Calculated properties

* In5Te6 (C2/m), (001) surface: r2SCAN+rVV10 surface energy 0.38 J/m2
* Hf5Sn7O24 (P2): G₀W₀@r2SCAN theoretical excess of the least direct gap over the band gap by G0W0, before the exciton 0.00 eV
* orthorhombic perovskite ScLaO₃: r2SCAN+rVV10 volume 13.2 Å³/atom; vs expt.: volume = 13.31 Å³/atom (diffraction)
* AlPt₆Si₂ (P6̄2m): r²SCAN net magnetic moment 0.00 μB/atom
* CsK2Nb3O9 (P4mm): r²SCAN volume 15.2 Å³/atom
* Pb₃Rh₄La₂(021) slab (Cmce): r2SCAN+rVV10 surface energy 1.23 J/m2
* Al₂GaN₃ (Cmc2₁): HSE formation energy -1.19 eV/atom
* PtRu₇B₁₆ (Imm2): r²SCAN shear modulus 148 GPa, Young's modulus 380 GPa
* LiCuMgSiO4 (Pc): r²SCAN formation energy -2.36 eV/atom
* CdMgCa₃O₅ (P3m1): r²SCAN volume 13.6 Å³/atom
* CsTa2W7Si18C2N34 (Amm2): r²SCAN bulk modulus 75 GPa
* MgTb₂S₄ (Fd3̄m): r²SCAN volume 24.9 Å³/atom
* In₂Zn₈O₁₁ (Immm): r²SCAN net magnetic moment 0.00 μB/atom
* Ag2MoO5 (P-1): r2SCAN+U shear modulus 21 GPa, Young's modulus 58 GPa
* AuPdHf₆ (Pm3̄): r²SCAN density 14.30 g/cm³, energy above competing phases 95 meV/atom, cohesive energy 5.98 eV/atom, states at Fermi level 1.04 per eV per atom
* YLaTeO₆ (P2₁2₁2₁): r²SCAN formation energy -2.77 eV/atom
* KHf₁₂B₁₆Bi₇ (R3m): r2SCAN+rVV10 (remark: the magnetic order is undecided) largest atomic moment 0.08 μB, magnetisation 0.02 T, size of the spin polarisation at Fermi level 2 %
* Lu₂BaS₄ (Pnma): HSE theoretical least direct gap 2.56 eV
* Ba5ScNb15O23F2 (I4mm): r²SCAN volume 13.7 Å³/atom
* orthorhombic ZnSiN2 (Pna21), C on N's site: r2SCAN, against HSE06's band edges defect's donor level, below the conduction-band bottom 4.03 eV, defect's acceptor level, above the valence-band top 1.86 eV, defect's deepest level, from the nearer band edge 1.86 eV, peak energy of the acceptor's emission 2.37 eV, defect's classical barrier to capture 2.29 eV
* IrAlCl₆ (C2/c): r2SCAN+rVV10 theoretical band gap 2.46 eV
* Co₃ZrMgCaNaSi₃ (P4mm): r2SCAN+rVV10 shear modulus 37 GPa, Young's modulus 88 GPa
* RbHf2Zr2N5 (R-3m): r2SCAN+rVV10 volume 13.4 Å³/atom
* Cu15O8 (R-3m), (10-11) surface, slab: large: r²SCAN adsorption energy of H2O by r2SCAN -0.79 eV, adsorption energy of NH3 by r2SCAN -1.24 eV, adsorption energy of H2O less that of NH3 by r2SCAN 0.45 eV
* Zn₇Mg₆TlTe₇Se₇(112̄0) slab (R3): r²SCAN surface energy 0.44 J/m2
* Mg30HgZnSe32 (Pm-3m): r2SCAN+rVV10 net magnetic moment 0.00 μB/atom
* Ga₂Zn₂O₅(112̄0) slab (P6₃/mmc): r²SCAN surface energy 1.05 J/m2
* Ta2Te2O11 (P21/c): HSE theoretical least direct gap 2.85 eV
* Mg2Pd2PtBi (P4/nmm): r²SCAN density 10.05 g/cm³, cohesive energy 3.82 eV/atom, states at Fermi level 0.309 per eV per atom
* In₄Ga₃O₁₃As (R3̄): r2SCAN+rVV10 shear modulus 53 GPa, Young's modulus 139 GPa
* Li2Ca3Mg2Al2N6 (P21/c): r2SCAN+rVV10 bulk modulus 118 GPa
* RbNbTe2 (P63/mmc): HSE theoretical band gap 1.01 eV